Calculated properties

With r2SCAN with independent particles and r2SCAN's gap, at long wavelengths, we obtain for rutile titanium dioxide (geometry optimized with r2SCAN) a refractive index of 2.65 and a birefringence δ of 0.211. Experimentally, it has a refractive index of 2.6 (rutile, single crystal, at 1000 nm) and a size of the birefringence of 0.287 (rutile, at 589 nm).

Calculations on tetragonal strontium tungstate (using r2SCAN+D4 cell and atomic positions) with r2SCAN (remark: of the electrons alone, at long wavelengths) yield a refractive index of 1.83 and a birefringence δ of 0.00889. Experiment gives SrWO4 (I41/a) a refractive index of 1.8678 (scheelite, single crystal, at 808 nm, along c, minimum deviation prism).

With r2SCAN with independent particles and HSE06's gap, at long wavelengths, we obtain for cubic boron phosphide (geometry optimized with r2SCAN) a refractive index of 2.83 and a birefringence δ of 0.000. When it is measured, the refractive index is 3.1 (zincblende, visible range).

With BLYP, we obtain for orthorhombic lithium metagermanate [Cmc21] (remark: of the electrons alone, at long wavelengths) a refractive index of 1.73 and a birefringence δ of 0.0463. In experiments on Li2GeO3 (Cmc21), the refractive index is 1.7 (at 589 nm).

With r2SCAN+D3, we obtain for HgSb4S8 [C2/c] (remark: of the electrons alone, at long wavelengths) a refractive index of 3.19 and a birefringence δ of 0.642.

Calculations on chalcopyrite CdGeP2 [I-42d] with B3LYP (remark: of the electrons alone, at long wavelengths) yield a refractive index of 3.22 and a birefringence δ of 0.0302. In the lab, it shows a refractive index of 3.15 (chalcopyrite, at 10600 nm) and a size of the birefringence of 0.0551 (at 850 nm, optically positive, prism).

With PBE+D3, we obtain for orthorhombic erbium orthoferrite [Pnma] (remark: of the electrons alone, at long wavelengths) a refractive index of 3.56 and a birefringence δ of 0.261.

Calculations on rock-salt nickel oxide with RPBE (remark: of the electrons alone, at long wavelengths) yield a refractive index of 3.87 and a birefringence δ of 0.000. When it is measured, the refractive index is 2.35 (at 800 nm) and the size of the birefringence is 0.003 (at 590 nm, thin layer, single antiferromagnetic domain below Néel temperature, optic axis [111], approximate).